Computed values

| crystal | space group | system | functional | remark | result | experiment |
|---|---|---|---|---|---|---|
| CsCNS | Pnma, orthorhombic | (100) surface plane, film thickness 4.0 Å | DFT-r2SCAN | - | electron affinity (EA) 1.12 eV | - |
| SnSi2Ge3 | P3m1, trigonal | neutral Sn vacancy (V_Sn), supercell of 24 atoms | WC | - | density of states within about 0.4 eV of the Fermi energy 0.241 states/eV per atom | - |
| Pb3CdS4 | R-3m | (11-20) surface, 10.2 Å film | DFT-HSE06 | - | ionization energy 5.02 eV | - |
| HfZr | P-6m2, hexagonal | - | revPBE | - | density of states within about 0.4 eV of the Fermi energy 1.000 states/eV per atom | - |
| ScSbSe2Te | R3m, rhombohedral | Se-site I (I_Se) (6-fold site), substituted fraction x = 1/14 | DFT (LDA) | doubtful: it includes the strain energy of another functional's geometry | energy of substitution 0.58 eV | - |
| PtCuAl3 | P3m1, trigonal | - | PET-MAD-S 1.6 (machine-learned potential) | - | frequency of the lowest Γ-point optical mode (negative values denote imaginary frequencies) 124.9 1/cm | - |
| cubic SrTiO3 | Pm-3m | - | PW91+U | - | calculated largest eigenvalue gap in the neighborhood of the Fermi level 1.887 eV; calculated energy gap between occupied and unoccupied states 1.887 eV | band gap = 3.3 eV (perovskite) |
| W3S3TeSe2 | Cm, monoclinic | sheet, 1L nanosheet | r2SCAN+D3(BJ) | - | mean nearest-neighbour (NN) spacing 2.474 Å; distance between the outermost atomic planes 3.453 Å; unit cell dimension a 5.664 Å | - |